Calculated properties

[PBE] ordered Hf0.25Zr0.5Ti0.25O2 (Fmm2), point defect S_O (4-fold site), 1 out of 16 (remark: doubtful: it includes the strain energy of another functional's geometry): substitution energy = 3.84 eV
[SevenNet-l3i5 (machine-learned potential)] ordered Mg0.5Zn0.5O (R3m): Hill-averaged shear modulus GH = 42.43 GPa, VRH Young's modulus = 114.0 GPa, elastic constant C11 = 199.1 GPa, elastic constant C12 = 92.61 GPa, elastic constant C13 = 74.79 GPa, elastic constant C33 = 211.1 GPa
[PET-OMat-S (machine-learned potential)] antifluorite Mg2Si: Hill-averaged shear modulus GH = 45.83 GPa, VRH Young's modulus = 110.0 GPa, elastic constant C11 = 126.9 GPa, elastic constant C12 = 28.28 GPa, elastic constant C44 = 43.64 GPa, ν (Hill average) = 0.200 [experiment: shear modulus 47.6 GPa (Voigt average from measured stiffnesses), Young's modulus 120 GPa (antifluorite), C11 121 GPa, C12 22 GPa (single crystal, 298 K, adiabatic), C44 46.4 GPa (single crystal, 298 K, adiabatic), Poisson's ratio 0.18]
[optB88-vdW] 2H-MoSe2, neutral point defect V_Mo, 24-atom cell, Mo-rich growth conditions (remark: doubtful: it includes the strain energy of another functional's geometry): defect formation energy = 4.63 eV
[PBEsol] rock-salt PbSe (Fm-3m): unit-cell parameter a = 6.104 Å, ρ_calc = 8.359 g/cm³, average distance from each atom to its closest neighbor = 3.052 Å, minimum nearest-neighbour distance = 3.052 Å [experiment: a = 6.125 Å (cubic), density 8.1 g/cm³ (clausthalite, cubic, single crystal)]
[PBE] Hg3Cd2SeTe4 (Cm): cell volume per atom = 35.3 Å3/atom
[PBE0@PBE] SnS2 (I-42d), (110)-oriented surface, 6.5 Å thick film: ionization potential = 7.74 eV [experiment: SnS2 (P-3m1): ionisation energy 6.44 eV (single crystal, 300 K, slight surface contamination, possible band bending, XPS)]
[PBE+D3] chalcopyrite CuInSe2 (I-42d), (110) surface, 8.2 Å film (remark: doubtful: it includes the strain energy of another functional's geometry): specific surface energy = 0.58 J/m²
[PBEsol] MoN (P63/mmc), neutral C interstitial, 32-atom cell: maximum atomic displacement in the host lattice = 0.834 Å
[r²SCAN] NiCu2 (Immm) (remark: doubtful): mean density of states in a window of roughly ±0.2 eV centred on EF = 0.523 states/eV per atom
[LDA] Ga2AlPAs2 (P3m1), (11-20) surface, 4.0 Å film: calculated bandgap energy = 1.72 eV
[PBE] ScTaGe4 (F222), (110)-oriented surface, 4.5 Å thick film: mean density of states in a window of roughly ±0.2 eV centred on EF = 0.495 states/eV per atom
[PBEsol] GaAl2N3 (P3m1), (11-20)-oriented surface, 9.4 Å thick film: calculated min. direct gap = 2.219 eV [experiment: GaAl2N3 (alloy, P63mc): band gap 4.87 eV (film, optical transmittance and reflectance)]
[PBE] Ca2N (R-3m), (11-20)-oriented surface, 10.7 Å thick film: workfunction = 2.26 eV [experiment: Ca2N (R-3m): work function 3.5 eV (photoemission)]
[r2SCAN+D3(BJ)] CdSnAsP (I2_12_12_1) (remark: doubtful: it includes the strain energy of another functional's geometry): ΔE_mix vs. I-42d CdSnP2 and I-42d CdSnAs2 = 4.039 meV atom⁻¹
[HSE06] α-cristobalite SiO2 (P4_12_12): calculated min. direct gap = 7.423 eV [experiment: SiO2 (P42/mnm): optical gap 8.75 eV (single crystal, 290 K, optical absorption threshold)]